- Hf2Au (I4/mmm): WC+SOC density of states within about 0.4 eV of the Fermi level 0.518 states/eV per atom
- β-InSe (P63/mmc), neutral Se vacancy, 32-atom cell: HSE06@PBE (remark: doubtful) calculated widest gap near the Fermi level 0.769 eV; vs expt.: undoped InSe (P63/mmc): band gap 1.27 eV (300 K, optical absorption)
- WMo3STe7 (#6), neutral vacancy on the Mo sublattice (VMo) (site 2 of 3), 48-atom cell: PBE+D3(BJ) density of states within about 0.4 eV of the Fermi level 0.387 states/eV per atom
- TaNbC2 (tantalum niobium carbide), film, in (110) orientation,, about 11 Å thick ({100} on the underlying cubic axes), with W for the outermost Nb: revPBE (remark: doubtful) density of states within about 0.2 eV of the Fermi level 0.356 states/eV per atom